First-principles data

rhombohedral PbSn (#166), optimized from the CuPt prototype
functional: PBEsol
density of states within about 0.2 eV of the Fermi level: 0.519 states/eV per atom
energy relative to the P4/mmm structure: -115.3 meV/atom

HfMoSi6Ta (P2, monoclinic), +3.6% biaxial strain parallel to (100), zero out-of-plane strain
functional: AM05
density of states within about 0.2 eV of the Fermi level: 0.321 states/eV per atom

rhombohedral TaNbC$_{2}$ (#166), (0001) in-plane biaxial strain of +2.4%
functional: PBEsol
density of states within about 0.2 eV of the Fermi level: 0.343 states/eV per atom
mean Fermi velocity: 7.287 10⁵ m/s
energy relative to the unstrained cell: 23.38 meV/atom
mean in-plane stress, positive in tension: 13.81 GPa

tungsten diselenide, sheet, constrained to the TiSe$_{2}$ lattice
functional: rev-vdW-DF2
density of states within about 0.2 eV of the Fermi level: 0.406 states/eV per atom

orthorhombic SrScSn$_{2}$Si$_{2}$ (#38), ε$_{biax}$ = -1.5% in the (001) plane, all other strains zero
functional: PBE
density of states within about 0.2 eV of the Fermi level: 0.434 states/eV per atom

hexagonal InPbSi (#194), external pressure of 0.5 GPa
functional: SCAN
density of states within about 0.2 eV of the Fermi level: 0.411 states/eV per atom

BaTiNi2Sb2 (R3m), +2% uniaxial strain along [0001], other dimensions held
functional: PBE
density of states within about 0.2 eV of the Fermi level: 0.477 states/eV per atom

hexagonal niobium nitride (#194), constrained to the ZrN lattice
functional: PBE
density of states within about 0.2 eV of the Fermi level: 0.342 states/eV per atom

Mn6AlSn (P-6m2)
functional: SCAN
remark: not the ground state
density of states within about 0.2 eV of the Fermi level: 0.668 states/eV per atom
spin polarisation near the Fermi level: -26.07 %
largest spin moment on one atom: 3.194 μB

Ag2CuSn (Pmm2), -2% biaxial strain in the (001) plane
functional: PBE
remark: doubtful: the k-mesh, or the interpolation on it, may be too coarse
density of states within about 0.2 eV of the Fermi level: 0.301 states/eV per atom

hexagonal ScBN$_{2}$ (#187)
functional: LDA
remark: doubtful: it relaxed to a cell whose proportions differ from the given one's by over 8%
density of states within about 0.2 eV of the Fermi level: 0.458 states/eV per atom
mean Fermi velocity: 1.736 10⁵ m/s

TaWTe$_{4}$, sheet
functional: PBEsol
density of states within about 0.2 eV of the Fermi level: 0.672 states/eV per atom

tetragonal CdSiSb$_{2}$ (#123)
functional: PBE+SOC
density of states within about 0.2 eV of the Fermi level: 0.469 states/eV per atom

tetragonal TaVSe$_{5}$ (#107), external pressure of 1 GPa
functional: PBE
density of states within about 0.2 eV of the Fermi level: 0.649 states/eV per atom

orthorhombic Mn$_{5}$FeSn$_{2}$ (#38), external pressure of 10 GPa
functional: r2SCAN
density of states within about 0.2 eV of the Fermi level: 0.758 states/eV per atom
spin polarisation near the Fermi level: 12.60 %
largest spin moment on one atom: 2.065 μB

half-Heusler NiMnSb (#216), external pressure of 5 GPa
functional: PBEsol
density of states within about 0.2 eV of the Fermi level: 0.248 states/eV per atom
mean Fermi velocity: 7.978 10⁵ m/s
spin polarisation near the Fermi level: 82.45 %
largest spin moment on one atom: 3.570 μB
Drude plasma energy (mean over directions): 5.354 eV
resistivity times mean free path, ρλ (mean over directions): 15.01 10⁻¹⁶ Ω m²
experiment: NiMnSb (F-43m): plasma energy 4.46 eV (film, 300 K, IR reflectance); NiMnSb (half-Heusler, F-43m) at ambient pressure: ordered moment 3.85 μB (for Mn, spin moment only, XMCD sum rules)

rocksalt niobium carbide (#225)
functional: WC
density of states within about 0.2 eV of the Fermi level: 0.363 states/eV per atom
mean Fermi velocity: 8.131 10⁵ m/s

NbZn2 (Fd-3m)
functional: WC
density of states within about 0.2 eV of the Fermi level: 0.355 states/eV per atom

NbS2, sheet
functional: PBE
density of states within about 0.2 eV of the Fermi level: 0.621 states/eV per atom

Au2PdSn (C2/m), at 0.5 GPa
functional: PBEsol
density of states within about 0.2 eV of the Fermi level: 0.420 states/eV per atom
mean Fermi velocity: 8.389 10⁵ m/s

CoPt2Ni (Pmmm), +3% biaxial strain in the (100) plane
functional: revPBE
density of states within about 0.2 eV of the Fermi level: 1.151 states/eV per atom
mean Fermi velocity: 3.146 10⁵ m/s
spin polarisation near the Fermi level: -60.38 %
largest spin moment on one atom: 1.977 μB

white tin (tin)
functional: revTPSS
density of states within about 0.2 eV of the Fermi level: 0.457 states/eV per atom
mean Fermi velocity: 13.20 10⁵ m/s

NbV3Si3Ge (Pm), on the lattice of NbTi3Si3Ge
functional: PBE
density of states within about 0.2 eV of the Fermi level: 0.782 states/eV per atom

cubic CuWO$_{3}$ (#221), constrained to the LiWO$_{3}$ lattice
functional: PBEsol
density of states within about 0.2 eV of the Fermi level: 0.231 states/eV per atom

MgNbO3 (Pm-3m)
functional: PBEsol
density of states within about 0.2 eV of the Fermi level: 0.286 states/eV per atom

rhombohedral Cr$_{3}$FeSi$_{4}$ (#146), (0001) in-plane biaxial strain of +1.2%
functional: PBE
density of states within about 0.2 eV of the Fermi level: 0.733 states/eV per atom
spin polarisation near the Fermi level: -9.77 %
largest spin moment on one atom: 0.878 μB
energy relative to the unstrained cell: 4.131 meV/atom
mean in-plane stress, positive in tension: 4.591 GPa

tetragonal TaNbN$_{2}$ (#123)
functional: LDA
density of states within about 0.2 eV of the Fermi level: 0.414 states/eV per atom
mean Fermi velocity: 8.464 10⁵ m/s

Fe2CoPd (P4/mmm), -1.2% uniaxial strain along [001]
functional: PBEsol
density of states within about 0.2 eV of the Fermi level: 0.735 states/eV per atom
mean Fermi velocity: 3.347 10⁵ m/s
spin polarisation near the Fermi level: -60.60 %
largest spin moment on one atom: 2.794 μB

rhombohedral Au$_{2}$InSnSb$_{2}$ (#160)
functional: RPBE
density of states within about 0.2 eV of the Fermi level: 0.437 states/eV per atom

cubic Ac$_{2}$ZnGe (#225)
functional: r2SCAN
density of states within about 0.2 eV of the Fermi level: 0.766 states/eV per atom
mean Fermi velocity: 4.128 10⁵ m/s
shear modulus (Hill average): 22.35 GPa
Young's modulus (Hill average): 58.30 GPa
elastic constant C11: 73.13 GPa
elastic constant C12: 37.81 GPa

tetragonal barium iron niobate (#123), (110) in-plane biaxial strain of -1%
functional: PBEsol
remark: not the ground state
density of states within about 0.2 eV of the Fermi level: 0.264 states/eV per atom
spin polarisation near the Fermi level: -40.10 %
largest spin moment on one atom: 3.247 μB
energy relative to the unstrained cell: 2.367 meV/atom
mean in-plane stress, positive in tension: -2.706 GPa

tetragonal molybdenum dioxide, -3% uniaxial deformation along [110]
functional: LDA
density of states within about 0.2 eV of the Fermi level: 0.654 states/eV per atom
spin polarisation near the Fermi level: 20.20 %
largest spin moment on one atom: 1.426 μB